Calculations on wurtzite gallium nitride (-2% equibiaxial strain in (0001)) with PBE yield a calculated E_gap of 1.79 eV. Experimentally, unstrained GaN (wurtzite, P63mc) has a band gap of 3.44 eV (300 K).

Calculations on Li₂AgSb (Cmcm) (+1.6% equibiaxial strain in (001)) with PET-MAD-S 1.6 (machine-learned potential) yield a total energy per atom referenced to zero strain of 1.659 meV/atom and an average in-plane stress (tensile positive) of 0.779 GPa.

Calculations on BaCaHf₂O₆ (P4/mmm) with PBE (remark: doubtful) yield a hole conductivity effective mass (directional harmonic mean) of 1.205 mₑ.

With PBE+U, we obtain for rock-salt zinc oxide a Poisson's ratio (Voigt–Reuss–Hill average) of 0.332, a speed of sound (longitudinal, polycrystalline) of 6.173 km/s, an aggregate shear-wave velocity VS of 3.098 km/s and a ΘD (elastic) of 478.3 K. Experimentally, ZnO (P63mc) has a Poisson's ratio of 0.345 (isotropic average of measured elastic constants), a longitudinal speed of sound of 6350 m/s and a transverse speed of sound of 2.945 km/s (300 K). Experimentally, ZnO (wurtzite, P63mc) has a Debye temperature of 416 K (calorimetric, low-temperature limit).

Calculations on MoCoSi (F4̄3m) with PBE yield a magnetic moment per atom of 0.25 μ_B/atom.

With LDA, we obtain for Mo₃WS₈ (Imm2) a ΔEf of -1.17 eV per atom.

Calculations on PdPt₅Ge₃ (Amm2) (under 12 GPa) with PBE yield a density of states within about 0.2 eV of the Fermi energy of 0.212 states/eV per atom.

Calculations on In₂AsSb (P4mm) (space group Pmm2 prior to optimization) with TPSS (remark: doubtful) yield a density of states within about 0.4 eV of the Fermi energy of 0.369 states/eV per atom.

Calculations on Pt2NiCu (P-6m2) with SevenNet-0 (machine-learned potential) yield a minimum optical phonon frequency ω_min at the Γ point (imaginary modes negative) of 47.81 1/cm.

With PBEsol, we obtain for Ca₂MgH₄P₂O₁₀ (P1̄) (-1% equibiaxial strain in (001)) a volume per atom of 9.6 A^3/atom. Measurements on unstrained Ca2MgH4P2O10 (P-1) find a volume of 9.77 Å³/atom (diffraction).

Calculations on SiCO₄ (P2₁) (+2.4% equibiaxial strain in (010)) with PBE0@PBE yield a calculated lowest direct band-gap energy E_dir of 9.229 eV.

Calculations on KLaTi₂O₆ (Pmm2) with r²SCAN (remark: doubtful) yield a hole conductivity effective mass (directional harmonic mean) of 1.387 mₑ.

With PBEsol, we obtain for MnTi₂HfO₆ (R3) (remark: doubtful) a ΔEf of -2.72 eV per atom.

With MACE-MPA-0 (machine-learned potential), we obtain for RuCo₄Si₁₀ (I4/mmm) a volume per atom of 13.4 A^3/atom.

Calculations on AlInGa₂O₆ (P3̄m1) with r²SCAN (remark: doubtful) yield a hole conductivity effective mass (directional harmonic mean) of 1.810 mₑ.

With r²SCAN, we obtain for SrCa₂Fe₆O₁₂ (P6̄) a largest atomic spin magnetic moment of 4.060 μ_B.

With PBE, we obtain for Ca₂ScVO₆ (I4/m) (+2% equibiaxial strain in (001)) (remark: doubtful) a hole conductivity effective mass (directional harmonic mean) of 2.253 mₑ.

Calculations on InSbTe₃ (Amm2) with PBE yield a volume per atom of 37.0 A^3/atom.

Calculations on BaSnTi₂O₆ (Amm2) with PBE (remark: doubtful) yield a hole conductivity effective mass (directional harmonic mean) of 1.300 mₑ.

Calculations on molybdenum (I4/mmm) with r2SCAN+rVV10 yield a density of states within about 0.4 eV of the Fermi energy of 0.816 states/eV per atom.

Calculations on lanthanum yttrium oxide (P3m1) with PBE yield a lattice parameter a of 3.812 angstrom, a length of lattice vector c of 6.047 angstrom, a theoretical density of 6.018 g cm⁻³, a mean nearest-neighbour distance of 2.333 angstrom, a minimum first-shell distance around La of 2.349 angstrom and a longest center-to-vertex distance in the La coordination polyhedron of 2.618 angstrom.

Calculations on PdNi (R3̄m) (starting from the CuPt-type structure) with PBE yield a ΔEf of 0.06 eV per atom.

With PBE+D3(BJ), we obtain for Hf₂ZrTiS₈ (P2/m) a minimum first-shell distance around S of 2.445 angstrom and a longest center-to-vertex distance in the S coordination polyhedron of 2.545 angstrom.

With PBEsol, we obtain for face-centered cubic iridium a bulk modulus B0 of 391 GPa. As measured, Ir (Fm-3m) has a bulk modulus of 360 GPa (fcc).